[r²SCAN] GaZnMn2Ge2 (Cmcm): ΔEf = -0.09 eV per atom
[PET-OMAD-S+D3(BJ) (machine-learned potential)] Na2ZrCl6 (R-3): softest optical mode frequency at q = 0 (negative if unstable) = 49.65 cm^-1
[mBEEF] RuCaBa2O6 (I4/m) (remark: not the ground state): ΔEf = -2.45 eV per atom
[r²SCAN+D3(BJ)] C2HgN2 (I-42d), at a pressure of 0.5 GPa: average volume per atom = 19.2 Å³/atom [observed: C2HgN2 (I-42d) at ambient pressure: volume 20.64 Å³/atom (diffraction)]
[GGA-PBEsol] rock-salt NaBr (Fm-3m): average volume per atom = 26.1 Å³/atom [observed: volume 26.65 Å³/atom (305 K, diffraction)]
[r²SCAN] Mg5ZnSe6 (Cm): mean separation ⟨d⟩ between magnesium and its 4 closest neighbors = 2.568 angstrom, mean separation ⟨d⟩ between zinc and its 4 closest neighbors = 2.494 angstrom
[PBEsol+D3(BJ)] AuKCl2 (R-3m) (remark: doubtful: it relaxed to a cell whose proportions differ from the given one's by over 8%): average volume per atom = 33.8 Å³/atom
[PET-MAD-S 1.6 (machine-learned potential)] VTaGe2Si2 (Amm2): average volume per atom = 14.4 Å³/atom
[GGA-PBEsol] Zn3CdMgTe5 (R3m): elastic modulus C13 = 28.31 GPa, elastic modulus C33 = 82.26 GPa, elastic modulus C44 = 14.18 GPa, Poisson's ratio (Voigt–Reuss–Hill average) = 0.325, aggregate compressional wave velocity VP = 3.570 km s⁻¹, speed of sound (shear waves, polycrystal) = 1.819 km s⁻¹
[GGA-PBEsol] BaCo2As2 (Fmmm) (remark: doubtful: it relaxed to a cell whose proportions differ from the given one's by over 8%): average volume per atom = 18.6 Å³/atom
[LDA] Sc2MgB6 (P6/mmm): ΔEf = -0.67 eV per atom
[r²SCAN] PdLaAs (Cmcm): calculated VBM–CBM gap = 0.00 eV
[DD-PBE0] Al4InP5 (R3m): calculated lowest direct bandgap = 2.791 eV
[OFR2] AgBaGe (P-6m2): density of electronic states g(E) within roughly 0.2 eV on either side of the Fermi level = 0.924 states/eV per atom, mean Fermi speed = 3.227 10⁵ m/s
[rigid-ion Morse (force field)] NiSiO3 (R-3), -2.25% uniaxial strain along [0001], other dimensions held: softest optical mode frequency at q = 0 (negative if unstable) = 182.4 cm^-1
[HSE06] r-BN (R3m), +1% biaxial strain in the (0001) plane: calculated lowest direct bandgap = 6.023 eV [observed: BN (hexagonal (layered), P63/mmc): smallest direct gap 6.42 eV (film, 300 K, photocurrent excitation spectroscopy)]